With DFT (PBEsol), we obtain for NbPS (Immm, orthorhombic) a V/N of 15.8 Å³/atom. Experiment gives NbPS (Immm) a volume of 16.08 Å³/atom (diffraction).

Calculations on Ga$_{13}$C$_2$(0001) (R$\bar{3}$m, rhombohedral) (11.9-Å-thick slab) with DFT (PBEsol) yield a mean nearest-neighbour (NN) spacing of 2.162 Å, a film thickness measured between the outermost atomic centers of 10.54 Å and a closest atom–atom distance of 1.929 Å.

With DFT (PBEsol), we obtain for TiCuAl$_3$(11$\bar{2}$0) (P3m1, trigonal) (6.2-Å-thick slab) a WF of 4.30 eV.

Calculations on Ni$_3$Fe(100) (I4/mmm, tetragonal) (5.2-Å-thick slab) with PET-OMat-S (machine-learned potential) yield an E$_{surf}$ of 2.47 J m-2.

Calculations on a (010)-cut slab of zirconium monosilicide (~8 Å thick, outermost Si replaced by Sn) with DFT (PBEsol) yield a theoretical VBM–CBM gap of 0.00 eV.

Calculations on neutral antisite sulfur on the zirconium sublattice (SZr) in a sheet of zirconium disulfide (supercell of 36 atoms at an in-plane biaxial strain of -0.75%) with DFT (PBEsol) yield a thickness between the outermost atoms of 2.981 Å, an average outward movement of the atoms coordinating the defect site of -0.088 Å and a maximum host-atom displacement of 0.190 Å.

Calculations on h-magnesium oxide(10$\bar{1}$0) (18.3-Å-thick slab) with DFT (PBE) yield a theoretical VBM–CBM gap of 3.06 eV. In experiments on bulk MgO (rock-salt, Fm-3m), the band gap is 8.0 eV (approximate value).

With DFT-LDA, we obtain for a two-dimensional structure of α-tin monoxide (P4/nmm, tetragonal) (3 ML) a cleaving energy of 0.50 J m-2.

With SCAN, we obtain for WMo$_2$ (P$\bar{3}$m1, trigonal) an average DOS within approximately ±0.4 eV of the Fermi level of 0.524 states/eV per atom.

With DFT (PBEsol), we obtain for neutral antisite iron on the tantalum sublattice (FeTa) in TaFe$_2$ (Fd$\bar{3}$m, cubic) (supercell of 24 atoms) an average outward movement of the atoms coordinating the defect site of -0.032 Å and a maximum host-atom displacement of 0.136 Å.

Calculations on a neutral vacant carbon site (VC) (2-fold site) in rhombohedral boron carbide (60-atom supercell, C-rich conditions) with LAK (remark: doubtful: it includes the strain energy of another functional's geometry) yield an E$_{form}$ of 0.13 eV.

With DFT (PBE), we obtain for titanium monoselenide(001) (Pnma, orthorhombic) (12.3-Å-thick slab) an average DOS within approximately ±0.2 eV of the Fermi level of 1.123 states/eV per atom.

Calculations on NbWS$_4$ (Cm, monoclinic) with PBE+D3(BJ) yield an average DOS within approximately ±0.2 eV of the Fermi level of 0.450 states/eV per atom.

With DFT (PBEsol), we obtain for wurtzite Si$_{0.5}$Ge$_{0.5}$(10$\bar{1}$0) (P6$_3$mc, hexagonal) (hydrogen-terminated film, 10.2 Å thick) an ionisation energy of 4.38 eV.

With DFT (PBEsol), we obtain for a neutral S vacancy (next to 1 Cd and 3 Mg) in Cd2MgS3 (P3m1) (24-atom cell, from the pure elements) an E$_{form}$ of 3.53 eV.

With DFT (PBE), we obtain for ordered Sn$_{0.0625}$Ge$_{0.0625}$Si$_{0.875}$ (Amm2, orthorhombic) a mass density of 2.823 g/cm3, a mean nearest-neighbour (NN) spacing of 2.382 Å, a cell parameter a of 7.873 Å, a lattice parameter b of 7.866 Å, a unit-cell edge length c of 11.10 Å and an average bond length from Ge to its 4 closest atoms of 2.443 Å.

With RPBE, we obtain for Ni4GeSi3 (Pm) (remark: doubtful: it includes the strain energy of another functional's geometry) a heat of formation of -0.40 eV/atom.

With GFN1-xTB (tight binding), we obtain for cobalt at the silicon position (CoSi) (next to 1 C) in Si$_4$CGe$_3$ (R3m, rhombohedral) (on 1 of 16 sublattice sites) an average DOS within approximately ±0.4 eV of the Fermi level of 0.299 states/eV per atom.

With DFT (PBE), we obtain for ordered BeSe$_{0.75}$S$_{0.25}$ (P$\bar{4}$3m, cubic) a static dielectric constant κ of 7.7.

With DFT (PBE), we obtain for Co3Au (Pm-3m) a heat of formation of 0.16 eV/atom.

Calculations on MoPt$_2$(010) (Immm, orthorhombic) (9.8-Å-thick slab) with DFT (PBEsol) yield a mean nearest-neighbour (NN) spacing of 2.695 Å, a film thickness measured between the outermost atomic centers of 7.806 Å and a closest atom–atom distance of 2.664 Å.

Calculations on InGaSTe (C2, monoclinic) with revTPSS yield a heat of formation of -0.33 eV/atom.

With DFT (PBEsol), we obtain for chromium at the molybdenum position (CrMo) in ordered W$_{0.5}$Mo$_{0.5}$N (Pmm2, orthorhombic) (on 1 of 8 sublattice sites) a substitution energy E$_{sub}$ of -0.49 eV.

With HSE06@PBE, we obtain for wurtzite aluminum nitride (P6$_3$mc, hexagonal) a theoretical maximum gap around the Fermi energy of 5.535 eV and a theoretical HOMO-LUMO energy gap ΔE$_{HL}$ of 5.535 eV. Experimentally, it has a band gap of 6.1 eV (wurtzite, 0 K).

Calculations on MoGeSi(001) (Cmcm, orthorhombic) (9.3-Å-thick slab) with optB88-vdW (remark: doubtful: it includes the strain energy of another functional's geometry) yield an E$_{surf}$ of 1.95 J m-2.

Calculations on TaWN$_2$(11$\bar{2}$0) (P3m1, trigonal) (6.1-Å-thick slab) with DFT (PBEsol) (remark: doubtful: the cells may differ in a second way, such as a distortion that only some of them made, so their differences needn't come from the stated change) yield a mean nearest-neighbour (NN) spacing of 1.961 Å and a closest atom–atom distance of 1.922 Å.

Calculations on tin at the antimony position (SnSb) in cubic gallium antimonide (on 1 of 16 sublattice sites) with DFT (PBEsol) (remark: doubtful) yield a substitution energy E$_{sub}$ of 0.42 eV.

Calculations on SrCaFe$_4$As$_4$ (Cmmm, orthorhombic) with LAK (remark: doubtful: it includes the strain energy of another functional's geometry) yield a heat of formation of -0.09 eV/atom.

Calculations on niobium iron antimonide(110) (F$\bar{4}$3m, cubic) (10.5-Å-thick slab) with DFT-LDA (remark: doubtful) yield a theoretical VBM–CBM gap of 0.00 eV. Experiment gives bulk NbFeSb (F-43m) a band gap of 0.41 eV (room-temperature FTIR reflectance).

With DFT (PBE), we obtain for CoNiGeSi (Pmn2$_1$, orthorhombic) a V/N of 12.7 Å³/atom.

With MEAM (force field), we obtain for MnFe$_2$Co(110) (P4mm, tetragonal) (5.9-Å-thick slab) an E$_{surf}$ of 2.05 J m-2.

With HSE06@PBE, we obtain for GeSi$_2$ (Imm2, orthorhombic) a theoretical VBM–CBM gap of 1.09 eV.